Calculated properties

| crystal | symmetry | case | observed | functional | result |
|---|---|---|---|---|---|
| rock-salt SnP | - | - | - | r2SCAN | mean atomic volume 21.4 Å³/atom |
| Hg₃TeF₆ | #148 | - | - | rev-vdW-DF2 | calculated minimum direct band gap 1.82 eV |
| Li₂TbAl | #225 | temperature: 300 | - | PBEsol | intrinsic Seebeck coefficient S at 300 K (consensus of both scattering models) -10 uV/K |
| Pb₂SeBr₂ | #164 | - | - | r2SCAN+rVV10 | theoretical density 6.66 g/cc; atomization energy per atom 3.24 eV per atom |
| stibioclaudetite (SbAsO₃) | - | - | - | HSE06+D3, of the electrons alone, at long wavelengths | Δn 0.127; refraction index 2.044 |
| CaPtP | #109 | - | - | anisotropic Eliashberg theory in PBEsol | superconducting transition temperature from anisotropic Eliashberg theory 0.5 K |
| MnS₂ | #58 | - | MnS2 (Pa-3): band gap 2.0 eV (approximate value quoted from Zhou et al.) | HSE06 | calculated bandgap 0.97 eV |
| ThRu2Al | Fm-3m | - | - | r2SCAN, for the best-conducting or the mean polarisation | first plasmon energy E_p (best-conducting or mean polarisation) 15.65 eV |
| Tl2MgHfSe4 | C2/c | - | - | r2SCAN+rVV10, averaged at 300 K | average effective mass of holes 0.26 mₑ |
| CsNaCuI₃ | #63 | - | - | r2SCAN+rVV10 | minimum optical vibrational frequency 27 1/cm; highest phonon frequency at Γ with the non-analytical term correction 195 1/cm; Cu vibrational wavenumber (in phase with its own images) 98 1/cm |
| Ba₄Bi₃Po₅ | #164 | - | - | r2SCAN+rVV10 | theoretical density 7.36 g/cc; decomposition energy ΔE_d (compound minus competing phases) 100 meV per atom; atomization energy per atom 3.57 eV per atom; DOS(E_F) 0.23 per eV per atom |
| AgLuTe₂ | #113 | - | - | r2SCAN | mean atomic volume 28.7 Å³/atom |
| ZrTi₂O₃ | #189 | - | - | r2SCAN | net magnetic moment μ 0.00 μB/atom |
| ThRuSi₃ | #107 | - | - | r2SCAN | formation energy from the elements -0.75 eV per atom |
| LiW₂O₆ | #71 | - | - | PBEsol, quasi-harmonic to first order | average α_L (PBEsol, 300–1000 K) 14.9 ×10⁻⁶ K⁻¹; α_L (directional mean, 300 K, PBEsol) 13.1 ×10⁻⁶ K⁻¹; thermodynamic Gruneisen parameter γ_th from PBEsol at T = 300 K 1.58; thermal pressure coefficient αK_T at 300 K (PBEsol) 4.34 MPa/K |
| Lu₂Cd₃Sn₃ | #166 | wavelength: 633, thickness: 10 | - | r2SCAN | lowest plasma energy E_p over electric-field directions 4.94 eV; middle principal plasma frequency normalised by the highest 1; reflectivity at 633 nm 70 %; localized surface plasmon resonance quality factor −ε_1/ε_2 at 633 nm 0.48; L* value 87; a* -2 |